DFT-LDA run on KLi2As (space group Pmmn) finished: calculated band gap Eg = 0.8 eV
MACE-MPA-0 (machine-learned potential) run on Ag2GeTe2O (space group Cmc21) finished: GH = 10.31 GPa, aggregate Young's modulus Y (VRH) = 27.24 GPa, ν (Hill average) = 0.321, aggregate compressional wave velocity VP = 2.647 km/s, S-wave velocity of the polycrystalline material = 1.360 km/s, Debye temperature from elastic wave velocities = 149.7 K
HSE06 hybrid DFT run on WRuCu2 (space group Cmcm) finished: E_form = 0.3 eV/atom
r2SCAN+D3(BJ) run on fluorite-type SrCl2, -2.4% uniaxial deformation along [110] finished: average volume per atom = 28 Å^3/atom [experiment: unstrained SrCl2 (Fm-3m): volume = 28.23 Å³/atom (diffraction)]
r2SCAN+SOC run on K2AgSbO4 (space group I-4), -1% equibiaxial strain in (001) finished: average volume per atom = 18 Å^3/atom
rVV10 run on NaBO2 (space group C2/c) finished: lowest optical-branch frequency at the BZ center (negative for an imaginary mode) = 72.71 cm-1
PET-OMAD-S (machine-learned potential) run on TiMoPt2Al4 (space group Pmmm) finished: GH = 62.66 GPa, aggregate Young's modulus Y (VRH) = 166.9 GPa, ν (Hill average) = 0.332, aggregate compressional wave velocity VP = 5.245 km/s, S-wave velocity of the polycrystalline material = 2.629 km/s, Debye temperature from elastic wave velocities = 358.4 K
r2SCAN meta-GGA run on Sr2Mn2OTe2F2 (space group I4/mmm) finished: lowest optical-branch frequency at the BZ center (negative for an imaginary mode) = 70.70 cm-1
r2SCAN meta-GGA run on MgCdAs4 (space group F222) finished: S-wave velocity of the polycrystalline material = 2.068 km/s, Debye temperature from elastic wave velocities = 235.7 K
r2SCAN meta-GGA run on Pb4CdSTe4 (space group R-3m) finished: lattice parameter along the a axis = 4.479 Å, c lattice constant = 54.71 Å, mass density = 7.777 g/cc, mean NN distance = 3.125 Å, shortest bond length from S to its first coordination sphere = 3.034 Å, first-shell S bond distance (max.) = 3.034 Å
r2SCAN meta-GGA run on HfPtPdAu (space group I-4m2) finished: DOS within ~0.2 eV of EF = 0.277 states/eV per atom, Fermi velocity averaged over the Fermi surface = 6.890 10⁵ m/s
DFT (PBEsol) run on CaZnOTe (space group P63mc) finished: lowest optical-branch frequency at the BZ center (negative for an imaginary mode) = 41.43 cm-1, average electronic part of the relative permittivity = 6.526, static refractive index n(0) averaged over directions = 2.554
PET-OMat-S (machine-learned potential) run on Zr3N2 (space group R-3m), P = 4.5 GPa finished: lowest optical-branch frequency at the BZ center (negative for an imaginary mode) = 112.1 cm-1
MS-PBEl run on LaTi2Zn (space group P4/mmm), on the lattice of LaSc2Zn (remark: doubtful) finished: DOS within ~0.2 eV of EF = 1.464 states/eV per atom
HSE06 hybrid DFT run on In5GaS8 (space group I-4), +1% uniaxial strain along [110] finished: calculated band gap Eg = 0.0 eV
DFT (PBEsol) run on thortveitite-type In2Si2O7, +1% uniaxial deformation along [001] finished: calculated smallest valence-to-conduction band gap at the same k-point = 2.867 eV
SevenNet-0 (machine-learned potential) run on BaSrBiSbO6 (space group Cm) finished: E_form = -2.1 eV/atom
DFT (PBEsol) run on SrGeAs2O8 (space group C2/m) finished: GH = 46.38 GPa, aggregate Young's modulus Y (VRH) = 113.5 GPa, ν (Hill average) = 0.223, aggregate compressional wave velocity VP = 5.311 km/s, S-wave velocity of the polycrystalline material = 3.170 km/s
r2SCAN meta-GGA run on V4CN3 (space group Cmm2), fixed Ta4CN3 cell finished: mean NN distance = 2.217 Å, mean bond length between the V site and its 6 nearest neighbours = 2.234 Å
PET-OMat-S (machine-learned potential) run on B2 VRu, +2% equibiaxial strain in (110) finished: average volume per atom = 14 Å^3/atom [experiment: unstrained VRu (Pm-3m): volume = 13.50 Å³/atom (diffraction)]
HSE06 hybrid DFT run on Hf2TiN2 (space group R-3m) finished: E_form = -1.5 eV/atom
r2SCAN+D3(BJ) run on tetragonal KN3 (space group I4/mcm) finished: average volume per atom = 16 Å^3/atom [experiment: volume = 16.62 Å³/atom (diffraction)]
HSE06 hybrid DFT run on TlPbTeBr (space group R3m), fixed TlPbTeCl cell finished: calculated smallest valence-to-conduction band gap at the same k-point = 1.249 eV
MACE-MPA-0 (machine-learned potential) run on vacancy-ordered double perovskite Rb2WCl6 (space group Fm-3m) finished: average volume per atom = 30 Å^3/atom [experiment: volume = 27.42 Å³/atom (293 K, diffraction)]
CAM-B3LYP run on RbScO2 (space group P63/mmc) finished: calculated smallest valence-to-conduction band gap at the same k-point = 8.771 eV
optB88-vdW run on VMnAl (space group I4mm) finished: E_form = -0.3 eV/atom
mBEEF run on Sn2GeSi (space group Pmm2), at 2 GPa finished: DOS within ~0.2 eV of EF = 0.024 states/eV per atom
vdW-DF-C09 run on CuIn2 (space group P4/nmm) (remark: doubtful: it includes the strain energy of another functional's geometry) finished: E_form = 0.1 eV/atom
SevenNet-l3i5 (machine-learned potential) run on Ag3CuAl6 (space group P-3m1) finished: elastic constant C44 = 18.97 GPa, ν (Hill average) = 0.410, aggregate compressional wave velocity VP = 4.471 km/s, S-wave velocity of the polycrystalline material = 1.749 km/s, Debye temperature from elastic wave velocities = 232.5 K
HSE06 hybrid DFT run on B4PAs2Sb (space group Pmm2) finished: calculated band gap Eg = 1.3 eV
DFT (PBEsol) run on SrHfF6 (space group R-3m) (remark: without LO-TO splitting) finished: highest Γ-point phonon frequency = 610 cm-1
DFT (PBEsol) run on chalcostibite CuSbS2 (remark: without LO-TO splitting) finished: highest Γ-point phonon frequency = 343 cm-1 [experiment: CuSbS2 (orthorhombic chalcostibite, Pnma): highest zone-centre phonon = 332 cm⁻¹ (film, Raman spectroscopy)]